Calculated properties

HSE06 predicts that TlInCl3 [R3, #146] (biaxial ε∥ = -0.75%, (0001) plane) has a calculated direct gap Eg,dir of 3.025 eV.
PBEsol predicts that MgAl2SeS2Te [P1] has a low-frequency dielectric constant of 8.5.
MACE-MPA-0 (machine-learned potential) gives TiVMoTe6 [Cm] (remark: doubtful: it includes the strain energy of another functional's geometry) an excess enthalpy over a mechanical mixture of C2/m V2MoTe6 and C2/m Ti2MoTe6 of 15.97 meV/atom.
WC predicts that Rb2KInBr4 [P2/m, #10] (+2% uniaxial deformation along [001]) has a calculated direct gap Eg,dir of 3.127 eV.
PBEsol gives rock-salt ZrN [Fm-3m] (-1.6% biaxial strain in the (111) plane) a lowest q = 0 optical phonon frequency ν_opt (minus sign if imaginary) of 513.1 cm^-1.
LDA predicts that MoPt2 [Immm, #71] has a volume per atom of 14.7 Å³ per atom. As measured, MoPt2 (Immm) has a volume of 15.06 Å³/atom (diffraction).
r2SCAN gives LaZnAl [Imm2, #44] (biaxial ε∥ = +2%, (001) plane) a lowest q = 0 optical phonon frequency ν_opt (minus sign if imaginary) of 72.23 cm^-1.
rVV10 predicts that Ga3BP4 [R3m, #160] (-1% uniaxial deformation along [0001]) has a volume per atom of 18.7 Å³ per atom.
optB88-vdW predicts that ordered Sn0.5Ge0.5Se2 [C2/m, #12] (+1.5% biaxial (100) strain at constant perpendicular cell length) (remark: without LO-TO splitting) has a highest phonon wavenumber at q = 0 (without LO–TO splitting) of 235 cm^-1.
TM gives TaGe [I41md, #109] a formation energy per atom of -0.11 eV per atom.
PBEsol gives CuGeF6 [P-1, #2] (biaxial ε∥ = -1%, (001) plane) a lowest q = 0 optical phonon frequency ν_opt (minus sign if imaginary) of 107.0 cm^-1.
TPSS predicts that MoN2 [P-6m2] (+2.25% biaxial strain in the (0001) plane) has a calculated band-gap energy of 0.71 eV.
r2SCAN predicts that AlB2N3 [Imm2, #44] (under 4 GPa pressure) has a unit-cell parameter a of 2.711 Å, a lattice constant b of 8.144 Å, a c-axis lattice parameter of 3.899 Å, a density of 3.496 g/cm^3, an average nearest-neighbour interatomic distance of 1.609 Å and a shortest B nearest-neighbour distance of 1.566 Å.
OFR2 gives HfTiSb [P4/nmm, #129] a DOS near EF (about ±0.2 eV) of 0.613 states/eV per atom.
r²SCAN+D3(BJ) predicts that ScBrI2 [C2/m, #12] has a volume per atom of 35.2 Å³ per atom.
r²SCAN+D3(BJ) predicts that HfZrTiSe6 [Cm, #8] has a density of 6.016 g/cm^3, an average nearest-neighbour interatomic distance of 2.611 Å, a unit-cell parameter a of 13.86 Å, a lattice constant b of 3.700 Å, a c-axis lattice parameter of 8.876 Å and a conventional-cell β of 106.3 °.